Simulation summary

When Sr2H4SeS3 [Cm, monoclinic] is calculated with evGW0@PBEsol, the calculated band gap is 5.46 eV. When Au3Pt2 [R-3m, rhombohedral] ((0001)-plane biaxial strain: -1%) is calculated with r2SCAN, the volume is 16.4 Å³/atom. When YCdRbCl6 [P312, trigonal] is calculated with PET-MAD-S 1.6 (machine-learned potential), the shear modulus (Hill average) is 6.17 GPa, the Young's modulus (Hill average) is 16.25 GPa, the elastic constant C11 is 30.62 GPa, the elastic constant C12 is 15.62 GPa, the elastic constant C13 is 10.73 GPa and the elastic constant C33 is 13.31 GPa. We ran HSE06 on NaICl [P1, triclinic] and found that its volume is 34.1 Å³/atom. We ran HSE03 on Au5Nb [Cmmm, orthorhombic] and found that its calculated band gap is 0.00 eV. When HgMgS2 [I41/amd, tetragonal] is calculated with LDA, the volume is 18.8 Å³/atom. We ran r2SCAN+D4 on Na2CuBi [Cmcm] and found that its calculated band gap is 0.64 eV. We ran LDA on barium sulfate [I41/amd, tetragonal] and found that its elastic constant C11 is 123.7 GPa, its elastic constant C12 is 15.81 GPa, its elastic constant C13 is 48.45 GPa, its elastic constant C33 is 190.6 GPa and its elastic constant C44 is 20.88 GPa. When VBa2O4 [I4/mmm, tetragonal] ((100)-plane biaxial strain: +1%) is calculated with vdW-DF2, the density of states within about 0.2 eV of the Fermi level is 0.484 states/eV per atom, the spin polarisation near the Fermi level is 95.83 % and the largest spin moment on one atom is 0.909 μB. We ran r2SCAN on Al4N3P [P-43m, cubic] and found that its energy of formation is -1.14 eV/atom. We ran HSEsol on TaNbW2C2 [P3m1] and found that its calculated band gap is 0.00 eV. When Gd3C [Immm, orthorhombic] is calculated with PBEsol+SOC, the net moment is 5.65 μB/atom. We ran MACE-MPA-0 (machine-learned potential) on SnGe4Si [P3m1] and found that its energy of formation is 0.06 eV/atom. When AlCuTi [P4/nmm, tetragonal] is calculated with r2SCAN+SOC, the density of states within about 0.2 eV of the Fermi level is 0.608 states/eV per atom. We ran MS1 on VTa2C2 [R-3m, rhombohedral] and found that its density of states within about 0.2 eV of the Fermi level is 0.367 states/eV per atom. We ran PBEsol on Pb3CaF8 [Pm-3m, cubic] and found that its mean electron mass is 2.33 m_e. When HfZrO [P3m1] is calculated with OFR2, the density of states within about 0.2 eV of the Fermi level is 0.267 states/eV per atom and the mean Fermi velocity is 5.746 10⁵ m/s. When lutetium tantalate [Cmc21, orthorhombic] is calculated with SevenNet-l3i5 (machine-learned potential), the volume is 13.4 Å³/atom. Experiment gives LuTaO4 (P2/c) a volume of 11.92 Å³/atom (diffraction). We ran r2SCAN on Ti3HfSi2C6 [P3m1, trigonal] ((0001)-plane biaxial strain: +1.5%) and found that its energy relative to the unstrained cell is 5.851 meV/atom and its mean in-plane stress, positive in tension is 4.853 GPa. When Al3Pd2Y [P6/mmm, hexagonal] is calculated with PET-OMAD-S (machine-learned potential) (remark: without LO-TO splitting), the top optical phonon is 450 cm-1. We ran r2SCAN on antiperovskite tetracobalt nitride (-1% strain applied along the [111] axis) and found that its lattice constant a is 3.702 Å, its density is 8.178 g/cm³, its mean distance to the nearest neighbour is 2.002 Å, its shortest distance from Co to its first shell of neighbours is 1.851 Å, its longest distance from Co to its first shell of neighbours is 2.629 Å and its mean transverse strain is 0.388 %. In experiments on unstrained Co4N (Pm-3m), a = 3.738 Å. When strontium hexafluorozirconate [Fm-3m, cubic] is calculated with LDA, the energy of formation is -4.09 eV/atom. We ran PBEsol on inverse Heusler CoTi2Si (lattice parameters set to Ti2CoGa values) and found that its density of states within about 0.2 eV of the Fermi level is 0.359 states/eV per atom, its mean Fermi velocity is 1.295 10⁵ m/s, its spin polarisation near the Fermi level is 49.32 % and its largest spin moment on one atom is 1.377 μB. We ran GFN1-xTB (tight binding) on Pd8Te [I4/mmm, tetragonal] (+2% strain applied along the [001] axis) (remark: without LO-TO splitting) and found that its top optical phonon is 183 cm-1.